Simulation summary

- molybdenum(IV) telluride, two-dimensional crystal, in-plane εxx = εyy = -1.2%: PET-OMat-S (machine-learned potential) (remark: without LO-TO splitting) highest zone-center phonon frequency 292 cm⁻¹
- hexagonal GST147, (0001) plane strained biaxially by +2.4%, remaining dimensions unchanged: rVV10 (remark: without LO-TO splitting) highest zone-center phonon frequency 150 cm⁻¹
- lead monoxide, two-dimensional crystal: PBEsol (remark: without LO-TO splitting) highest zone-center phonon frequency 516 cm⁻¹
- fluorite-type lanthanum dihydride: PET-OMat-S (machine-learned potential) (remark: without LO-TO splitting) highest zone-center phonon frequency 953 cm⁻¹
- O₆Pb₂SiTi (Fm-3m, no. 225): MACE-MPA-0 (machine-learned potential) (remark: without LO-TO splitting) highest zone-center phonon frequency 726 cm⁻¹
- Fe₄InLiO₈ (F-43m, no. 216): MACE-MPA-0 (machine-learned potential) (remark: not the ground state; without LO-TO splitting) highest zone-center phonon frequency 614 cm⁻¹
- B2 AuZn, ε_biax = -1% in the (001) plane: PBEsol (remark: without LO-TO splitting) highest zone-center phonon frequency 148 cm⁻¹
- Al₂N₃Sc (P6₃mc, no. 186): PBEsol (remark: without LO-TO splitting) highest zone-center phonon frequency 809 cm⁻¹
- YSc2In2N5 (R-3m): MACE-MPA-0 (machine-learned potential) (remark: without LO-TO splitting) highest zone-center phonon frequency 530 cm⁻¹
- CoFeN₂ (P-4m2, no. 115), ε_biax = +1.6% in the (001) plane: PBEsol (remark: without LO-TO splitting) highest zone-center phonon frequency 665 cm⁻¹
- AgLiO₃Si (Pmm2, no. 25): MACE-MPA-0 (machine-learned potential) (remark: without LO-TO splitting) highest zone-center phonon frequency 1068 cm⁻¹
- Co₂Fe₂Mn (Imm2, no. 44): MEAM (force field) (remark: without LO-TO splitting) highest zone-center phonon frequency 275 cm⁻¹
- HfO₄V (P2₁, no. 4): MACE-MPA-0 (machine-learned potential) (remark: doubtful; without LO-TO splitting) highest zone-center phonon frequency 768 cm⁻¹
- rock-salt scandium monosulphide (Fm-3m, no. 225), ε_biax = -1% in the (001) plane: PBEsol (remark: without LO-TO splitting) highest zone-center phonon frequency 346 cm⁻¹
- Ca₃In₂ (P4/mbm, no. 127), lattice parameters set to Ca₃Hg₂ values: PBE (remark: without LO-TO splitting) highest zone-center phonon frequency 184 cm⁻¹
- CNbV (P3m1, no. 156): MACE-MPA-0 (machine-learned potential) (remark: without LO-TO splitting) highest zone-center phonon frequency 516 cm⁻¹
- InGa2AlAs4 (P-4m2), -3.6% uniaxial strain along [100], other dimensions held: PET-OMAD-S+D3(BJ) (machine-learned potential) (remark: without LO-TO splitting) highest zone-center phonon frequency 389 cm⁻¹
- BaBi₂Mg₂ (P-3m1, no. 164), +1.2% [0001] uniaxial strain: LDA (remark: without LO-TO splitting) highest zone-center phonon frequency 226 cm⁻¹
- Ba₂CdHgO₄ (Pmn2₁, no. 31): MACE-MPA-0 (machine-learned potential) (remark: without LO-TO splitting) highest zone-center phonon frequency 435 cm⁻¹
- ordered Sn₀.₂₅Si₀.₇₅ (P3m1, no. 156), external pressure of 3 GPa: GFN1-xTB (tight binding) (remark: without LO-TO splitting) highest zone-center phonon frequency 476 cm⁻¹
- CaCu5-type Cu₅Sr, ε_biax = -1% in the (0001) plane: PBEsol (remark: without LO-TO splitting) highest zone-center phonon frequency 255 cm⁻¹
- ordered HgSe₀.₅Te₀.₅ (P-4m2, no. 115), strained +3.6% in shear between [110] and [001]: Stillinger-Weber (force field) (remark: without LO-TO splitting) highest zone-center phonon frequency 205 cm⁻¹
- hexagonal-diamond Ge (P63/mmc), +2.4% biaxial strain in the (10-10) plane: Tersoff (force field) (remark: without LO-TO splitting) highest zone-center phonon frequency 323 cm⁻¹ [lab value: unstrained Ge (4-layer polytype, P63/mmc): highest zone-centre phonon 299 cm⁻¹ (powder, Raman)]
- CdS₃SeZn₃ (P3m1, no. 156), ε_biax = +4.5% in the (0001) plane: Stillinger-Weber (force field) (remark: without LO-TO splitting) highest zone-center phonon frequency 441 cm⁻¹
- L21 AlCo₂V: PBEsol (remark: without LO-TO splitting) highest zone-center phonon frequency 362 cm⁻¹
- HfMoN₂ (P-6m2, no. 187): PBEsol (remark: without LO-TO splitting) highest zone-center phonon frequency 552 cm⁻¹
- CuLu₂S₄ (I4/mmm, no. 139): MACE-MPA-0 (machine-learned potential) (remark: without LO-TO splitting) highest zone-center phonon frequency 454 cm⁻¹
- wurtzite InSb (P63mc), +1.6% biaxial strain in the (0001) plane: PBE (remark: without LO-TO splitting) highest zone-center phonon frequency 159 cm⁻¹ [lab value: unstrained InSb (F-43m): highest zone-centre phonon 184.8 cm⁻¹]
- titanium(IV) sulfide (P-3m1, no. 164): LDA (remark: without LO-TO splitting) highest zone-center phonon frequency 393 cm⁻¹
- rock-salt sodium bromide (Fm-3m, no. 225), ε_biax = -0.75% in the (111) plane: PBE (remark: without LO-TO splitting) highest zone-center phonon frequency 130 cm⁻¹ [lab value: NaBr (Fm-3m): highest zone-centre phonon 135 cm⁻¹ (film, far-infrared transmission)]
- ordered Si₀.₅Ge₀.₅ (R-3m, no. 166), ε_biax = -0.5% in the (0001) plane: Tersoff (force field) (remark: without LO-TO splitting) highest zone-center phonon frequency 504 cm⁻¹ [lab value: Si0.5Ge0.5 (diamond-type random alloy, Fd-3m): highest zone-centre phonon 490 cm⁻¹ (film, 300 K, Raman scattering)]
- In6PSb5 (P-4m2): PET-OMat-S (machine-learned potential) (remark: without LO-TO splitting) highest zone-center phonon frequency 254 cm⁻¹